{"compound": "BiIrNSr2", "space_group": "P4/mmm", "method": "r²SCAN+rVV10", "mean atoms-in-molecules (AIM) charge on Sr [e]": 1.40, "mean atoms-in-molecules (AIM) charge on Ir [e]": -0.22, "mean atoms-in-molecules (AIM) charge on Bi [e]": -1.30, "mean atoms-in-molecules (AIM) charge on N [e]": -1.29}
{"compound": "CoSb2O6", "space_group": "P-31m", "method": "HSE06", "calculated band gap [eV]": 3.16, "experiment": "CoSb2O6 (P42/mnm): optical gap 1.82 eV (powder, UV-visible spectroscopy)"}
{"compound": "FeGa3La4O12", "space_group": "P-1", "method": "r²SCAN+U", "net spin moment [Bohr magnetons per atom]": 0.00}
{"compound": "InPd3", "space_group": "Pmmn", "method": "r2SCAN", "unscreened plasma energy of the conduction electrons [eV]": 5.50, "minimum principal-axis bare plasma energy ħω_p,min [eV]": 5.34, "localised surface plasmon Q factor (−ε1/ε2) for 633 nm light": 0.47, "solar absorptance of an opaque sample [%]": 35, "daylight transmittance of a 10 nm film [%]": 28, "bandwidth of hyperbolic dispersion [eV]": 0.00}
{"compound": "La4PtSi3", "space_group": "Pmm2", "method": "r2SCAN", "magnetization [T]": 0.062, "spin polarization at the Fermi level [%]": -15}
{"compound": "Li3NpPb2S6", "space_group": "C2/m", "method": "r2SCAN", "calculated direct gap Eg^dir [eV]": 0.85, "bandgap calculated with spin–orbit coupling (SOC) [eV]": 0.65}
{"compound": "CoRh5", "space_group": "P2/m", "method": "r2SCAN", "net spin moment [Bohr magnetons per atom]": 0.00}
{"compound": "NbSbTi3", "space_group": "P-1", "method": "r2SCAN", "net spin moment [Bohr magnetons per atom]": 0.00}
{"compound": "La3O14YZr4", "space_group": "R-3m", "method": "r2SCAN", "energy offset between the first and second valence bands [eV]": 0.00}
{"compound": "Ba2FeO6W", "space_group": "R-3m", "method": "r²SCAN+U", "calculated band gap [eV]": 1.91}
{"compound": "InZn7", "space_group": "Fm-3m", "method": "r2SCAN", "Fermi-level DOS projected onto Zn 3d orbitals (per eV per Zn atom)": 0.009, "Fermi-level DOS projected onto In 5s orbitals (per eV per In atom)": 0.097, "Fermi-level DOS projected onto In 5p orbitals (per eV per In atom)": 0.35}
{"compound": "CdCl2-type Cl2Co", "space_group": "R-3m", "method": "r²SCAN+U+rVV10", "stiffness coefficient c11 [GPa]": 84.7, "stiffness coefficient c12 [GPa]": 28.1, "stiffness coefficient c13 [GPa]": 10.1, "stiffness coefficient c33 [GPa]": 28.9, "stiffness coefficient c44 [GPa]": 6.7, "stiffness coefficient c14 [GPa]": -1.9}
{"compound": "Ba3OSb2", "space_group": "Cmcm", "method": "r²SCAN+rVV10", "per-atom electron population of the occupied Ba(5p) states": 5.9, "VBM-referenced center of mass of the occupied Ba 5p partial DOS [eV]": -13.57, "per-atom electron population of the occupied Sb(5s) states": 1.8, "VBM-referenced center of mass of the occupied Sb 5s partial DOS [eV]": -8.58, "per-atom electron population of the occupied Sb(5p) states": 4.4, "VBM-referenced center of mass of the occupied Sb 5p partial DOS [eV]": -1.67}
{"compound": "YScTe2", "space_group": "P-3m1", "method": "r²SCAN+rVV10", "ε″ (interband, 3 eV)": 4.5, "ε″ (interband, 5 eV)": 8.0}
{"compound": "AlAu5In2", "space_group": "Cm", "method": "r2SCAN", "unscreened plasma energy of the conduction electrons [eV]": 5.63, "minimum principal-axis bare plasma energy ħω_p,min [eV]": 5.30, "lowest plasmon energy ħω_pl [eV]": 10.65, "localised surface plasmon Q factor (−ε1/ε2) for 633 nm light": 0.88, "solar absorptance of an opaque sample [%]": 24, "daylight transmittance of a 10 nm film [%]": 22}
{"compound": "AuGa3In", "space_group": "P2_1/m", "method": "r2SCAN", "ħω_p [eV]": 6.37, "root-mean-square Fermi velocity [×10⁵ m/s]": 9.55, "resistivity–mean free path product (ρλ) [×10⁻¹⁶ Ω m²]": 12.3, "ħω_p,min [eV]": 5.53, "maximum plasma frequency [eV]": 7.32, "figure of merit ρλ along the optimal transport axis [×10⁻¹⁶ Ω m²]": 9.83}